Simulation summary

[LDA] PtTe (space group R-3m), sheet, 2 layers: cleavage energy Ecl = 0.67 J m-2
[LDA] GeBiSbTe4 (space group R3m), sheet, 2 layers: electron affinity = 4.34 eV
[PET-OMat-S+D3(BJ) (machine-learned potential)] triclinic NbSeSBr2 (space group No. 2): B0 = 27 GPa
[PBE] monoclinic Co2PtPdSi4 (space group No. 6), Vac_Co^0 (next to 2 Co, 2 Pt and 6 Si), supercell size: 32 atoms, reference: pure elements (remark: doubtful: it includes the strain energy of another functional's geometry): defect formation energy = 1.82 eV
[PET-OMat-S (machine-learned potential)] trigonal Ge7Si5 (space group No. 156), Vac_Ge^0 (site 4 of 7), in the germanium-rich limit, using a cell of 48 atoms: defect formation energy = 2.61 eV
[r2SCAN] trigonal ZrSeTe (space group No. 156), 2D sheet, number of layers: 1: vacuum work function = 4.93 eV
[PBEsol0] orthorhombic InS: calculated direct gap Eg,dir = 2.786 eV; vs measured: smallest direct gap 2.58 eV (orthorhombic, single crystal, 10 K, optical absorption)
[r2SCAN] TiNbRu4Al2 (space group P4/mmm), neutral Nb vacancy, 32-atom cell: average outward displacement of the defect's nearest neighbors = -0.048 Å, maximum atomic displacement in the host lattice = 0.048 Å
[optB86b-vdW] NbS2 (space group P63/mmc), neutral Nb vacancy, 24-atom cell: N(E) within ~0.4 eV of EF = 0.611 states/eV per atom
[HSE06@PBE] 4H-SnS2, 2D sheet, 3-layer stack: calculated direct gap Eg,dir = 2.369 eV; vs measured: bulk SnS2 (CdI2 type (C6), P-3m1): smallest direct gap 2.88 eV (direct transition, optical absorption)
[SevenNet-l3i5 (machine-learned potential)] orthorhombic PtPdGeSi (space group No. 26): softest optical mode frequency at q = 0 (negative if unstable) = 42.36 1/cm
[PBEsol] cubic MnCoNi2 (110) (space group No. 216), film thickness 7.9 Å (remark: doubtful): N(E) within ~0.2 eV of EF = 1.185 states/eV per atom